{"formula": "ZrTe₂", "case": "sheet", "xc": "DFT-PBE", "remark": "without LO-TO splitting", "top zone-centre optical mode [1/cm]": 211}
{"formula": "Mg₂SnZn₂O₅", "sg": "R3m, #160", "xc": "MACE-MPA-0 (machine-learned potential)", "frequency of the lowest Γ-point optical mode (negative values denote imaginary frequencies) [1/cm]": 19.99}
{"formula": "Fe", "sg": "Fm-3m", "xc": "optB88-vdW", "remark": "doubtful", "average DOS within approximately ±0.2 eV of the Fermi level [states/eV per atom]": 1.714, "mean magnitude of the group velocity on the Fermi surface [10⁵ m/s]": 3.640, "Voigt–Reuss–Hill shear modulus [GPa]": 173.9, "E_Hill [GPa]": 434.4, "elastic stiffness c11 [GPa]": 431.6, "elastic stiffness c12 [GPa]": 217.4, "measured": "Fe (bcc, Im-3m): shear modulus = 83 GPa; Fe (α, Im-3m): Young's modulus = 210 GPa (293 K)"}
{"formula": "Mg₂CdZn₃O₆", "sg": "P3m1, #156", "case": "biaxial ε∥ = +1%, (0001) plane", "xc": "DFT-PBE", "strain perpendicular to the (0001) plane [%]": -0.981}
{"formula": "NiAs-type PdSb", "case": "biaxial ε∥ = +3%, (101̄0) plane", "xc": "DFT-PBE", "frequency of the lowest Γ-point optical mode (negative values denote imaginary frequencies) [1/cm]": 76.45}
{"formula": "ZrGe₂SiO₈", "sg": "Cmm2, #35", "xc": "PET-MAD-S 1.6 (machine-learned potential)", "Voigt–Reuss–Hill shear modulus [GPa]": 139.8, "E_Hill [GPa]": 351.8}
{"formula": "ilmenite-type SnMnO₃", "xc": "DFT (LDA)", "remark": "not the ground state", "magnetic moment [μB/atom]": 1.0}
{"formula": "GaP", "sg": "R-3m", "case": "+3.6% biaxial strain in the (0001) plane, other dimensions held", "xc": "DFT-PBE", "calculated band-gap energy [eV]": 0.6, "measured": "unstrained GaP (zincblende, F-43m): band gap = 2.25 eV (indirect)"}
{"formula": "TaW6", "sg": "Fmmm", "xc": "DFT (LDA)", "average DOS within approximately ±0.2 eV of the Fermi level [states/eV per atom]": 0.402}
{"formula": "BaMn₉Sn₄", "sg": "I4/mcm, #140", "xc": "DFT-PBE", "magnetic moment [μB/atom]": 1.5}
{"formula": "Pt6GaAl", "sg": "P4/mmm", "case": "at 1.5 GPa", "xc": "DFT-PBEsol", "calculated band-gap energy [eV]": 0.0}
{"formula": "Ni₃MoF₁₂", "sg": "I4/mmm, #139", "xc": "PBE+U", "largest on-site spin moment [μ_B]": 1.850}
{"formula": "ordered Hf₀.₅Zr₀.₅SiO₄", "sg": "Amm2, #38", "case": "P = 1.5 GPa", "xc": "DFT-PBE", "hole conductivity effective mass (directional harmonic mean) [m₀]": 1.248}
{"formula": "Fe₂AlB₂ MAB phase", "case": "biaxially strained by +1.6% in the (001) plane, cell otherwise fixed", "xc": "MACE-MPA-0 (machine-learned potential)", "energy relative to the unstrained structure [meV per atom]": 6.473, "mean in-plane stress (negative in compression) [GPa]": 7.064}
{"formula": "Ti₂TaVSi₄", "sg": "Pmm2, #25", "case": "biaxial ε∥ = +1.5%, (001) plane", "xc": "DFT-PBE", "longest Ti–neighbour distance in the first coordination sphere [Å]": 2.970}
{"formula": "ReNi₄", "sg": "I4/m, #87", "xc": "MACE-MPA-0 (machine-learned potential)", "elastic stiffness c44 [GPa]": 157.2, "Poisson's ratio (Voigt–Reuss–Hill average)": 0.292, "aggregate compressional wave velocity VP [km/s]": 5.928, "speed of sound (shear waves, polycrystal) [km/s]": 3.215, "Debye temperature from elastic constants [K]": 470.6}
{"formula": "RuCuAg", "sg": "I4mm", "case": "+0.5% biaxial strain in the (110) plane", "xc": "DFT-PBEsol", "strain perpendicular to the (110) plane [%]": -0.639}
{"formula": "InGaAs2", "sg": "Pmm2", "xc": "DFT-PBEsol", "energy relative to the Pmn21 ordering [meV per atom]": 6.596}
{"formula": "ZnNi2O4", "sg": "Fd-3m", "xc": "AM05", "average DOS within approximately ±0.4 eV of the Fermi level [states/eV per atom]": 0.573, "spin polarization near the Fermi level [%]": 72.35, "largest on-site spin moment [μ_B]": 0.731}
{"formula": "CaMnSi", "sg": "P4/nmm, #129", "case": "+1.5% uniaxial strain parallel to [001]", "xc": "MACE-MPA-0 (machine-learned potential)", "remark": "doubtful: it relaxed to a cell whose proportions differ from the given one's by over 8%", "average volume per atom [Å³ per atom]": 21, "measured": "unstrained CaMnSi (P4/nmm): volume = 20.82 Å³/atom (diffraction)"}
{"formula": "PbSnGe₂", "sg": "P3m1, #156", "xc": "DFT-r2SCAN", "remark": "doubtful: it includes the strain energy of another functional's geometry", "ΔEf [eV per atom]": 0.2}
{"formula": "ordered Zr₀.₅Ti₀.₅H₂", "sg": "C2/m, #12", "case": "biaxial ε∥ = -1%, (001) plane", "xc": "DFT-PBE", "a [Å]": 5.456, "unit cell dimension b [Å]": 3.345, "c [Å]": 5.580, "theoretical density [g/cc]": 4.826, "mean distance to the closest neighbouring atom [Å]": 1.952, "shortest Zr nearest-neighbour distance [Å]": 2.032}
{"formula": "NbOCl₃", "sg": "P4̄2₁m, #113", "case": "+3.6% uniaxial strain parallel to [100]", "xc": "DFT (LDA)", "calculated band-gap energy [eV]": 2.8}
{"formula": "Na2NiO2", "sg": "Immm", "case": "+2% uniaxial strain along [100]", "xc": "DFT-PBEsol", "a [Å]": 2.888, "unit cell dimension b [Å]": 4.560, "c [Å]": 9.338, "theoretical density [g/cc]": 3.691, "mean distance to the closest neighbouring atom [Å]": 2.059, "shortest Ni nearest-neighbour distance [Å]": 1.886}
{"formula": "Cs3ZnCl5", "sg": "I4/mcm", "xc": "DFT-r2SCAN", "me* [m₀]": 0.43}
{"formula": "Cs2TeSe2", "sg": "Cmc21", "xc": "DFT (LDA)", "me* [m₀]": 0.54}
{"formula": "Al3PAs2", "sg": "Imm2", "xc": "DFT-PBEsol", "ΔEf [eV per atom]": -0.5}
{"formula": "In₂Te₃", "case": "sheet, -1% in-plane biaxial strain", "xc": "DFT-PBEsol", "average DOS within approximately ±0.2 eV of the Fermi level [states/eV per atom]": 0.393, "average in-plane stress σ2D (+ tensile, − compressive) [N/m]": -0.950}
{"formula": "GeSiN₂O", "sg": "Cc, #9", "xc": "rVV10", "calculated band-gap energy [eV]": 3.7}
{"formula": "HgCd2Te3", "sg": "P3m1", "xc": "DFT-PBEsol", "a [Å]": 4.600, "c [Å]": 11.25, "theoretical density [g/cc]": 6.509, "mean distance to the closest neighbouring atom [Å]": 2.814}
{"formula": "Ga2AlN3", "sg": "P3m1", "case": "P3m1 order with 17% unlike pairs", "xc": "DFT-PBEsol", "average volume per atom [Å³ per atom]": 11}
{"formula": "Hf₂ZrGeO₈", "sg": "R3m, #160", "xc": "DFT-r2SCAN", "theoretical density [g/cc]": 8.628, "mean distance to the closest neighbouring atom [Å]": 2.110, "a [Å]": 3.557, "c [Å]": 34.18, "average of the 8 shortest interatomic distances from the Ge site [Å]": 2.089}